| compound | space group | functional | V/N [Å³/atom] | measured |
|---|---|---|---|---|
| rubidium tin antimonide RbSn₃Sb₃ | Cmc2₁, no. 36 | HSE06 | 37.9 | - |
| K3Ag | C2/m | r2SCAN | 55.2 | - |
| Hf₂O₆Te | P2₁/c, no. 14 | r2SCAN+D4 | 12.4 | - |
| 2H-TaS2 | P63/mmc | optB86b-vdW | 19.6 | volume 19.18 Å³/atom (diffraction) |
| NaHg4 | I4/m | r2SCAN | 25.1 | - |
| Au₃CaLaMg₂Te₂ | P4/nmm, no. 129 | r2SCAN | 24.9 | - |
| As₂In₄Se₉ | P31m, no. 157 | r2SCAN+rVV10 | 24.8 | - |
| RbGdHf2O6 | Cmc21 | r2SCAN | 13.8 | - |